Q: What does MACE-MPA-0 (machine-learned potential) give for trigonal Pb2BO3Br (space group #150)?
A: The elastic constant C44 is 11.36 GPa, the Poisson's ratio (Hill average) is 0.302, the longitudinal speed of sound in a polycrystal is 2.827 km/s, the transverse speed of sound in a polycrystal is 1.505 km/s and the elastic Debye temperature is 181.1 K.

Task: estimate the GGA-PBEsol result for rhombohedral NiGeO3 (space group #148) (R-3 order with 62% unlike pairs) (remark: not the ground state).
Answer: elastic constant C44 73.07 GPa, highest zone-centre vibration of the computed cell 658.8 cm⁻¹, largest spin moment on one atom 1.544 μB, energy relative to the R-3 order with 25% unlike pairs 115.7 meV/atom, Poisson's ratio (Hill average) 0.330 and longitudinal speed of sound in a polycrystal 6.884 km/s

Q: What does HSE give for Heusler FeCo2In (space group Fm-3m)?
A: The elastic constant C44 is 90.30 GPa, the largest spin moment on one atom is 3.375 μB, the Poisson's ratio (Hill average) is 0.241, the longitudinal speed of sound in a polycrystal is 4.908 km/s, the transverse speed of sound in a polycrystal is 2.868 km/s and the elastic Debye temperature is 390.0 K.

Q: What does MACE-MPA-0 (machine-learned potential) give for Na2Nb2Se3Te (space group P3m1)?
A: The elastic constant C44 is 29.67 GPa, the Poisson's ratio (Hill average) is 0.260, the longitudinal speed of sound in a polycrystal is 4.538 km/s, the transverse speed of sound in a polycrystal is 2.586 km/s and the elastic Debye temperature is 306.3 K.

Task: estimate the MACE-MPA-0 (machine-learned potential) result for Ti3Co13 (space group P-6m2).
Answer: elastic constant C44 62.37 GPa, Poisson's ratio (Hill average) 0.315, longitudinal speed of sound in a polycrystal 5.770 km/s, transverse speed of sound in a polycrystal 3.000 km/s and elastic Debye temperature 442.2 K

Q: What does PET-OMat-S (machine-learned potential) give for CsRbPdSi2 (space group P3m1)?
A: The elastic constant C44 is 1.94 GPa and the Poisson's ratio (Hill average) is 0.304.

Q: What does GGA-PBEsol give for cubic SnIn2F6 (space group #225)?
A: The elastic constant C44 is 6.09 GPa, the Poisson's ratio (Hill average) is 0.363, the longitudinal speed of sound in a polycrystal is 2.370 km/s, the transverse speed of sound in a polycrystal is 1.098 km/s and the elastic Debye temperature is 141.7 K.

Task: estimate the PET-OMat-S (machine-learned potential) result for tetragonal Zn3FeSc4 (space group #123).
Answer: elastic constant C44 46.44 GPa, Poisson's ratio (Hill average) 0.289, longitudinal speed of sound in a polycrystal 5.015 km/s, transverse speed of sound in a polycrystal 2.732 km/s and elastic Debye temperature 346.8 K

Task: estimate the r²SCAN result for cubic NiCo7 (space group #225).
Answer: elastic constant C44 156.6 GPa, largest spin moment on one atom 1.911 μB, Poisson's ratio (Hill average) 0.310, longitudinal speed of sound in a polycrystal 6.095 km/s, transverse speed of sound in a polycrystal 3.199 km/s and elastic Debye temperature 482.6 K

Task: estimate the PET-MAD-S 1.6 (machine-learned potential) result for trigonal Zn3Cd3Se5Te (space group #156).
Answer: elastic constant C44 16.76 GPa, Poisson's ratio (Hill average) 0.326, longitudinal speed of sound in a polycrystal 3.763 km/s, transverse speed of sound in a polycrystal 1.913 km/s and elastic Debye temperature 213.6 K

Q: What does GGA-PBEsol give for tetragonal trilithium vanadate (space group #139) (on the lattice of Li3NbO4)?
A: The elastic constant C44 is 96.06 GPa, the Poisson's ratio (Hill average) is 0.113, the longitudinal speed of sound in a polycrystal is 7.223 km/s, the transverse speed of sound in a polycrystal is 4.770 km/s and the elastic Debye temperature is 751.4 K.

Q: What does PET-OMat-S (machine-learned potential) give for tetragonal Al5AuMn4 (space group #123)?
A: The elastic constant C44 is 73.69 GPa, the Poisson's ratio (Hill average) is 0.283, the longitudinal speed of sound in a polycrystal is 5.926 km/s, the transverse speed of sound in a polycrystal is 3.257 km/s and the elastic Debye temperature is 449.8 K.

Task: estimate the r²SCAN result for Ni5CuAl4 (space group P4/mmm).
Answer: elastic constant C44 133.1 GPa and Poisson's ratio (Hill average) 0.346

Task: estimate the PET-OMAD-S (machine-learned potential) result for tetragonal WV8 (space group #139).
Answer: elastic constant C44 7.15 GPa, Poisson's ratio (Hill average) 0.454, longitudinal speed of sound in a polycrystal 4.909 km/s, transverse speed of sound in a polycrystal 1.430 km/s and elastic Debye temperature 205.1 K

Task: estimate the r²SCAN result for CsGeO6I (space group P312).
Answer: elastic constant C44 13.67 GPa, Poisson's ratio (Hill average) 0.298, longitudinal speed of sound in a polycrystal 4.651 km/s, transverse speed of sound in a polycrystal 2.495 km/s and elastic Debye temperature 323.9 K

Q: What does GGA-PBEsol give for tetragonal TlCuO2 (space group #115)?
A: The elastic constant C44 is -11.47 GPa.

Task: estimate the GGA-PBEsol result for HgZn3S3Se (space group P3m1).
Answer: elastic constant C44 21.59 GPa, Poisson's ratio (Hill average) 0.331, longitudinal speed of sound in a polycrystal 4.303 km/s, transverse speed of sound in a polycrystal 2.165 km/s and elastic Debye temperature 260.4 K

Q: What does r²SCAN give for hexagonal AuFe4GeC2 (space group #187)?
A: The elastic constant C44 is -14.71 GPa and the largest spin moment on one atom is 1.877 μB.

Task: estimate the PET-MAD-S 1.6 (machine-learned potential) result for tetragonal MgGeTe2 (space group #123).
Answer: elastic constant C44 27.25 GPa, Poisson's ratio (Hill average) 0.203, longitudinal speed of sound in a polycrystal 4.133 km/s, transverse speed of sound in a polycrystal 2.524 km/s and elastic Debye temperature 278.0 K

Q: What does SevenNet-l3i5 (machine-learned potential) give for LaCoPtSi2 (space group P4/nmm) (on the lattice of LaIrPtSi2)?
A: The elastic constant C44 is 31.20 GPa, the Poisson's ratio (Hill average) is 0.360, the longitudinal speed of sound in a polycrystal is 4.108 km/s, the transverse speed of sound in a polycrystal is 1.923 km/s and the elastic Debye temperature is 245.5 K.

Task: estimate the SOGGA result for Ca2MgGeN (space group P4/mmm).
Answer: elastic constant C44 60.51 GPa, Poisson's ratio (Hill average) 0.209, longitudinal speed of sound in a polycrystal 6.305 km/s, transverse speed of sound in a polycrystal 3.825 km/s and elastic Debye temperature 469.0 K

As measured, RuIn3 (P42/mnm) has a Debye temperature of 258 K (single crystal, calorimetric, specific heat).
Task: estimate the SevenNet-0 (machine-learned potential) result for RuIn3 (space group P42/mnm).
Answer: elastic constant C44 15.00 GPa, Poisson's ratio (Hill average) 0.401, longitudinal speed of sound in a polycrystal 3.396 km/s, transverse speed of sound in a polycrystal 1.381 km/s and elastic Debye temperature 163.2 K

Q: What does MACE-MPA-0 (machine-learned potential) give for hexagonal Fe2BaSi (space group #194)?
A: The elastic constant C44 is 18.00 GPa and the Poisson's ratio (Hill average) is 0.294.

Q: What does PET-MAD-S 1.6 (machine-learned potential) give for trigonal Pb2SrN2 (space group #164)?
A: The elastic constant C44 is 6.11 GPa, the Poisson's ratio (Hill average) is 0.264, the longitudinal speed of sound in a polycrystal is 2.620 km/s, the transverse speed of sound in a polycrystal is 1.483 km/s and the elastic Debye temperature is 174.8 K.